DFT results

Crystal, Symmetry, System, experiment, Method, Volume [Å³ per atom]
CaF2-type cobalt disilicide, -, -0.5% strain applied along the [111] axis, unstrained CoSi2 (Fm-3m): volume 12.87 Å³/atom (diffraction), LDA, 12.3
ordered LuGa0.5Al0.5O3, C2/m, -, -, LDA, 10.5